compound	symmetry	case	functional	remark	average volume per atom [Å³ per atom]	expt.
AlB2-type manganese diboride	-	-	CHGNet 0.3.0 (machine-learned potential)	not the ground state	8	volume = 7.92 Å³/atom (diffraction)
hexagonal close-packed argon	-	-	HSE06+D3	doubtful: two programs disagree under rVV10	42	-
ZrSPo	Pnma, #62	-	r2SCAN+rVV10	-	28	-
Al₇Ti	Fm-3m, #225	+2% equibiaxial strain in (001)	r2SCAN meta-GGA	-	16	-
C₂H₆N₁₀S₂	P-1, #2	at a pressure of 3 GPa	PBEsol+D3(BJ)	-	9	-
Co₄CuV₅	P4/mmm, #123	-	DFT (PBEsol)	-	11	-
SiSSe	P222₁, #17	-	MACE-MPA-0+D3(BJ) (machine-learned potential)	-	23	-
BaCaAg2As2	P-3m1	-1.5% uniaxial strain along [11-20]	BEEF-vdW	-	26	-
krypton	Fm-3m, #225	-	r2SCAN+D3(BJ)	-	46	-
27H-SiC	P3m1	+0.5% biaxial strain in the (0001) plane	MACE-MPA-0 (machine-learned potential)	-	11	unstrained SiC (51-layer polytype, R3m): volume = 10.34 Å³/atom (diffraction)
Pt₃Cr	Pmmn, #59	-	DFT (PBEsol)	not the ground state	14	Pt3Cr (Pm-3m): volume = 14.52 Å³/atom (diffraction)
C₂H₂Cl₄	P2₁/c, #14	-	r2SCAN+D3(BJ)	-	17	volume = 18.25 Å³/atom (150 K, diffraction)
Cu₄Ti₂HfSi₄	Imm2, #44	-	CHGNet 0.3.0 (machine-learned potential)	-	14	-
Os3Pd4	C2/m	-	PET-OMat-S (machine-learned potential)	-	15	-
SnSi3	P-4m2	-	MACE-MPA-0 (machine-learned potential)	-	24	-
GaNiAgSc	P6₃mc, #186	-	PET-OMat-S (machine-learned potential)	-	17	-
SnInTi₄C₂	P-6m2, #187	-	r2SCAN+SOC	-	15	-
Ir2NiCuAl6	Amm2	at 10 GPa	DFT (PBEsol)	-	13	-
layered perovskite strontium pyroniobate	Cmc2₁, #36	under uniaxial strain of -1.6% in the [001] direction	r2SCAN meta-GGA	-	14	unstrained Sr2Nb2O7 (Cmc21): volume = 13.58 Å³/atom (diffraction)
Pb₂SnRh₆Ti₃	Immm, #71	-	HSE06 hybrid DFT	-	16	-
CuAgB2Se4	I-4	+0.5% biaxial strain in the (001) plane	BEEF-vdW	-	19	-
NiCo₂TiSi₅	P3m1, #156	under uniaxial strain of -0.8% in the [11-20] direction	MACE-MPA-0 (machine-learned potential)	-	14	-
PuIn3	Pm-3m	-	HSE06 hybrid DFT	not the ground state	25	-
tetragonal chromium monoboride	-	at a pressure of 15 GPa	SevenNet-l3i5 (machine-learned potential)	-	8	CrB (Cmcm) at ambient pressure: volume = 8.50 Å³/atom (diffraction)